Computed values

Crystal	Symmetry	Case	observed	Theory	Remark	Result
Ti3CN	R3m	(0001) surface	-	PBEsol	-	surface formation energy 2.14 J/m2
TiNi3	P63/mmc	-	-	r²SCAN	-	V/N 11.4 A^3/atom
IrAlSi6	R-3m	-	-	r²SCAN	-	E_form -0.19 eV/atom
rhombohedral SrNiAl₄Si₂	No. 166	(101̄4)-oriented surface, no spin	-	r²SCAN	-	work function 3.89 eV
AlTaO4	Pbcn	-	-	r²SCAN	-	modulus of rigidity (G) 143 GPa; Young's modulus of elasticity 363 GPa
BiMgBeO2(AsO4)	P21/c	-	-	HSE06	-	theoretical minimum vertical gap between the valence and conduction bands 4.78 eV; density 5.92 g/cc; decomposition energy ΔEd (compound minus competing phases) 64 meV/atom
rhombohedral Li₂Ni₃O₅	No. 166	-	-	r²SCAN	-	E_form -1.45 eV/atom
monoclinic TlAsSe₂	No. 9	-	-	r2SCAN+rVV10	-	E_form -0.27 eV/atom
orthorhombic K₂MgS₂	No. 72	(010)-oriented surface	-	r²SCAN	-	ionization potential 4.05 eV
hexagonal ZrTi₃	No. 191	-	-	r²SCAN	-	degree of current spin polarization (negative when minority-spin dominated) 0.00 %; lowest Drude plasma frequency in any crystal direction 1.75 eV; largest plasma energy ħω_p along any direction 2.62 eV; resistivity scaling figure of merit ρ0 × λ 26.4 10⁻¹⁶ Ω m²; ρ × λ (best axis) 18.4 10⁻¹⁶ Ω m²; ρ × λ (worst-case axis) 33.8 10⁻¹⁶ Ω m²
tetragonal V₅WSi₂	No. 115	-	-	r²SCAN	-	bulk modulus 222 GPa
delafossite cuprous chromite	-	temperature: 300	-	Boltzmann equation in the hybrid HSE06	-	mean relative phonon linewidth at 300 K (BTE, HSE06) 0.60 %; wave-like tunneling fraction of κL at 300 K from the Boltzmann transport equation with HSE06 0.20 %
tetragonal NiPdO₂	No. 98	temperature: 300	-	Boltzmann equation in r2SCAN+U	-	mean relative phonon linewidth at 300 K (BTE, r2SCAN+U) 0.95 %; coherence fraction κC/κL at 300 K (r2SCAN+U, BTE) 0.93 %
BaNi3P7	R3m	(02-21) surface	-	r²SCAN	-	surface formation energy 0.31 J/m2
columbite copper niobate	-	-	volume 11.26 Å³/atom (diffraction)	r2SCAN+U	-	V/N 11.4 A^3/atom
triclinic Au₃ScO₆	No. 2	-	-	r²SCAN	-	bulk modulus 119 GPa
marcasite-type ruthenium diphosphide	-	-	-	HSE06	-	HSE06 maximum zone-center phonon frequency without the non-analytical term correction 523 cm^-1; HSE06 IIR of the most intense line 1137 km/mol per formula unit; ΣI_IR/V (all modes, HSE06) 58.17 km/mol per Å³; strongest IR line intensity normalized to the sum of all IR intensities, calculated with HSE06 46 %; frequency ω of the mode with the highest IR intensity at the HSE06 level 282 cm^-1
monoclinic NbTcS₄	No. 6	-	-	HSE06+D3	-	V/N 16.9 A^3/atom
rhombohedral K₆Na₆WO₆	No. 148	-	-	r²SCAN	-	density 2.27 g/cc; decomposition energy ΔEd (compound minus competing phases) 92 meV/atom; cohesive energy Ec 3.19 eV/atom; density of states at the Fermi level 0.21 per eV per atom
hexagonal LiAgV₂Te₃	No. 186	-	-	HSE06	-	theoretical electronic band gap 1.92 eV
orthorhombic barium disilicide	-	temperature: 300	thermal conductivity 1.38 W/(m K) (polycrystal, 295 K)	r²SCAN	-	highest principal lattice thermal conductivity (LTC) at 300 K from an r2SCAN phonon BTE calculation 1.58 W/mK; isotopically pure average lattice thermal conductivity at 300 K (r2SCAN, BTE) 1.45 W/mK; four-phonon (4ph) share of scattering among the phonons responsible for heat transport at 300 K from the Peierls–Boltzmann equation in r2SCAN 5.1 %; phonon mean-free-path at a normalised accumulated thermal conductivity of 0.5 at 300 K (Peierls–Boltzmann equation, r²SCAN) 34.3 nm; κL along a at 300 K (BTE, r2SCAN) 1.31 W/mK; r2SCAN lattice thermal conductivity κL in the b direction at 300 K from the phonon Boltzmann equation 1.58 W/mK
GeP3	R-3m	-	-	r2SCAN+rVV10	-	modulus of rigidity (G) 41 GPa; Young's modulus of elasticity 99 GPa
hexagonal V₂NS	No. 194	-	-	r²SCAN	-	density 5.25 g/cc; cohesive energy Ec 5.42 eV/atom; density of states at the Fermi level 0.666 per eV per atom
monoclinic Hf₆Sn₃SiO₂₀	No. 13	-	-	HSE06	-	theoretical electronic band gap 5.64 eV
C49 TiSi2	Cmcm	(151) surface	TiSi2 (Fddd): work function 3.95 eV	r2SCAN+rVV10	-	work function 4.42 eV
triclinic Cd₂Sn₅O₉Te₂	No. 1	-	-	r2SCAN+rVV10	-	E_form -1.55 eV/atom
rhombohedral Cu₄NbPSe₃	No. 160	-	-	r²SCAN	-	bulk modulus 73 GPa
rhombohedral Sc₇ZrO₄	No. 160	-	-	r²SCAN	-	density 4.17 g/cc; cohesive energy Ec 5.80 eV/atom; density of states at the Fermi level 0.346 per eV per atom
rhombohedral RbPbAt₃	No. 161	(011̄5)-oriented surface	-	r2SCAN+rVV10	perhaps lowered by a distortion	surface formation energy 0.19 J/m2
orthorhombic barium digermanate	No. 64	-	-	r²SCAN	-	theoretical electronic band gap 2.77 eV
Cu6SnSb	P-6m2	-	-	r2SCAN, quasi-harmonic to first order	-	average linear CTE at 300 K (r2SCAN) 21.1 ×10⁻⁶ K⁻¹; r2SCAN Grüneisen parameter γ at 300 K 2.48; constant-volume thermal pressure coefficient at 300 K from the r2SCAN functional 6.98 MPa/K
monoclinic BaCdTe₂	No. 15	-	-	HSE06	-	V/N 38.8 A^3/atom